{"formula": "Ga3N2P", "sg": "P3m1", "xc": "LDA", "DOS within ~0.4 eV of EF [states/eV per atom]": 0.063}
{"formula": "BaAuGe", "sg": "P63/mmc", "case": "neutral Ge self-interstitial, supercell of 24 atoms", "xc": "r²SCAN", "DOS within ~0.4 eV of EF [states/eV per atom]": 0.453}
{"formula": "MgGa5", "sg": "R32", "case": "Ca substituting for Mg, 25% Ca", "xc": "HSE12s", "remark": "doubtful", "DOS within ~0.4 eV of EF [states/eV per atom]": 0.330}
{"formula": "Pb2TiNbO6", "sg": "P4/mmm", "case": "Hf atom occupying a Ti lattice site, 1-in-4 replacement", "xc": "r²SCAN+SOC", "DOS within ~0.4 eV of EF [states/eV per atom]": 0.356}
{"formula": "MnCoGe", "sg": "P63/mmc", "xc": "LDA", "DOS within ~0.4 eV of EF [states/eV per atom]": 0.832, "spin polarisation in the vicinity of the Fermi level [%]": -15.31, "maximum atom-resolved spin moment [Bohr magnetons]": 2.122, "experiment": "ordered moment 2.4 μB (hexagonal Ni2In-type, for Mn, NMR)"}
{"formula": "Ag8Ga", "sg": "I4/mmm", "xc": "r²SCAN+rVV10", "DOS within ~0.4 eV of EF [states/eV per atom]": 0.258}
{"formula": "RuCu3Al4", "sg": "P4/mmm", "case": "Si atom occupying an Al lattice site, 1-in-16 replacement", "xc": "r²SCAN", "DOS within ~0.4 eV of EF [states/eV per atom]": 0.314}
{"formula": "Ru3CuAl8", "sg": "Immm", "xc": "HISS", "DOS within ~0.4 eV of EF [states/eV per atom]": 0.167}
{"formula": "Fe5Pt2PdNi2", "sg": "P4mm", "case": "Mo atom occupying a Fe lattice site (next to 4 Fe and 8 Ni), doped with 10% molybdenum", "xc": "AM05", "DOS within ~0.4 eV of EF [states/eV per atom]": 0.911, "spin polarisation in the vicinity of the Fermi level [%]": -41.16, "total spin magnetic moment of the cell [Bohr magnetons]": 27.75, "maximum atom-resolved spin moment [Bohr magnetons]": 2.945}
{"formula": "YbBi2O4I", "sg": "P4/mmm", "case": "neutral Bi vacancy, 32-atom cell", "xc": "HSE06", "DOS within ~0.4 eV of EF [states/eV per atom]": 0.533}
{"formula": "Nb2W2S7Te", "sg": "P3m1", "case": "neutral O in an interstitial position, supercell of 36 atoms", "xc": "HSE06+D3(BJ)", "DOS within ~0.4 eV of EF [states/eV per atom]": 0.282}
{"formula": "Hf2ZrCo", "sg": "Cmc21", "xc": "PBEsol", "DOS within ~0.4 eV of EF [states/eV per atom]": 1.133, "ΔE_mix vs. Cmcm Zr3Co and Cmcm Hf3Co [meV atom⁻¹]": 2.298}
{"formula": "PtAg3", "sg": "Pm-3m", "case": "Sb atom occupying an Ag lattice site, 1-in-24 replacement", "xc": "r²SCAN", "DOS within ~0.4 eV of EF [states/eV per atom]": 0.257}
{"formula": "hcp Ru", "sg": "P63/mmc", "case": "Al substituting for Ru, 1 in 36", "xc": "r²SCAN", "DOS within ~0.4 eV of EF [states/eV per atom]": 0.811}
{"formula": "Ru5Rh7", "sg": "P2/m", "case": "neutral Rh vacancy (next to 10 Rh and 2 Ru), 24-atom cell", "xc": "r²SCAN", "DOS within ~0.4 eV of EF [states/eV per atom]": 1.096}
{"formula": "HfTa3C2", "sg": "P-3m1", "case": "Na substituting for Hf, 16.7% Na", "xc": "PBEsol", "DOS within ~0.4 eV of EF [states/eV per atom]": 0.518}
{"formula": "Ti4TaAl5", "sg": "P2/m", "case": "neutral Ta-on-Ti antisite defect (next to 8 Al and 4 Ti), supercell of 30 atoms", "xc": "PBEsol", "DOS within ~0.4 eV of EF [states/eV per atom]": 0.753}
{"formula": "LaRh2P2", "sg": "P3221", "case": "neutral P-on-Rh antisite defect (site 2 of 2), supercell of 30 atoms", "xc": "r²SCAN+SOC", "DOS within ~0.4 eV of EF [states/eV per atom]": 0.497}
{"formula": "Ba2Ga3Si", "sg": "Fmmm", "case": "As atom occupying a Si lattice site, 1-in-4 replacement", "xc": "optB88-vdW", "DOS within ~0.4 eV of EF [states/eV per atom]": 0.445}
{"formula": "La2PdPtGa4Al8", "sg": "I4/mmm", "xc": "r²SCAN", "DOS within ~0.4 eV of EF [states/eV per atom]": 0.207, "ΔE_mix vs. P4/mmm LaPdGa2Al4 and P4/mmm LaPtGa2Al4 [meV atom⁻¹]": 1.629}
{"formula": "Ta2CS2", "case": "sheet", "xc": "HSE06", "DOS within ~0.4 eV of EF [states/eV per atom]": 0.222}
{"formula": "Hf4Zr3C7", "sg": "R3m", "case": "neutral C vacancy (site 1 of 7), 42-atom cell", "xc": "r²SCAN+SOC", "DOS within ~0.4 eV of EF [states/eV per atom]": 0.133}
{"formula": "AlB3N3As", "sg": "Pm", "case": "O atom occupying a N lattice site (site 3 of 3), 1-in-12 replacement", "xc": "PBEsol", "DOS within ~0.4 eV of EF [states/eV per atom]": 0.207}
{"formula": "Ti4NiAgAl6", "sg": "Imm2", "case": "neutral Al vacancy (site 2 of 6), 24-atom cell", "xc": "PBEsol", "DOS within ~0.4 eV of EF [states/eV per atom]": 0.800, "spin polarisation in the vicinity of the Fermi level [%]": -0.99, "total spin magnetic moment of the cell [Bohr magnetons]": 0.724, "maximum atom-resolved spin moment [Bohr magnetons]": 0.144}
{"formula": "Pd2Ge", "sg": "P31m", "case": "Cu atom occupying a Pd lattice site (11-fold site), 1-in-18 replacement", "xc": "r²SCAN+D3(BJ)-ATM", "DOS within ~0.4 eV of EF [states/eV per atom]": 0.194}
{"formula": "Ca2Cu3Ga2", "sg": "C2/m", "case": "Sn atom occupying a Ga lattice site, 1-in-8 replacement", "xc": "r²SCAN", "DOS within ~0.4 eV of EF [states/eV per atom]": 0.417}
{"formula": "RhPtGe", "sg": "F-43m", "case": "Co substituting for Rh, 1 in 8", "xc": "PBEsol", "DOS within ~0.4 eV of EF [states/eV per atom]": 0.401}
{"formula": "SnSi3C2Ge2", "sg": "Fmm2", "xc": "EV93", "DOS within ~0.4 eV of EF [states/eV per atom]": 0.249}
{"formula": "Sr3HfNb2O9", "sg": "P4/mmm", "case": "neutral Sr vacancy (site 1 of 2), supercell of 30 atoms", "xc": "r²SCAN", "DOS within ~0.4 eV of EF [states/eV per atom]": 0.181}
{"formula": "1T-PtSe2", "sg": "P-3m1", "case": "vanadium atom occupying a Pt lattice site, 1-in-9 replacement", "xc": "r²SCAN", "DOS within ~0.4 eV of EF [states/eV per atom]": 0.230, "spin polarisation in the vicinity of the Fermi level [%]": 33.25, "total spin magnetic moment of the cell [Bohr magnetons]": 1.897, "maximum atom-resolved spin moment [Bohr magnetons]": 1.797}
{"formula": "HfCo2Al5", "sg": "I4/mmm", "case": "Pt substituting for Co, 1 in 8", "xc": "r²SCAN", "DOS within ~0.4 eV of EF [states/eV per atom]": 0.378}
{"formula": "In3GaN2As2", "sg": "Amm2", "case": "neutral In vacancy (site 1 of 2), supercell of 32 atoms", "xc": "EV93", "DOS within ~0.4 eV of EF [states/eV per atom]": 0.298}